Simulation summary

DFT (PBEsol) gives fluorite-type strontium dibromide a shear modulus (Hill average) of 11.35 GPa, a Young's modulus (Hill average) of 30.42 GPa, an elastic constant C11 of 63.07 GPa, an elastic constant C12 of 16.04 GPa and an elastic constant C44 of 6.64 GPa.
DFT (PBE) predicts that a 2D sheet of CdBr₂ (cadmium(II) bromide) (isotropic in-plane strain of +0.75%) has a lowest optical phonon at the zone centre (negative if imaginary) of 67.60 cm⁻¹.
When GaP (F-43m) is measured, the volume is 20.24 Å³/atom (diffraction). SevenNet-0+D3(BJ) (machine-learned potential) predicts that GaP (gallium(III) phosphide) has a volume of 20.1 Å³ per atom.
WC predicts that Co6Cu [R-3m] has a net magnetic moment of 1.35 μB per atom.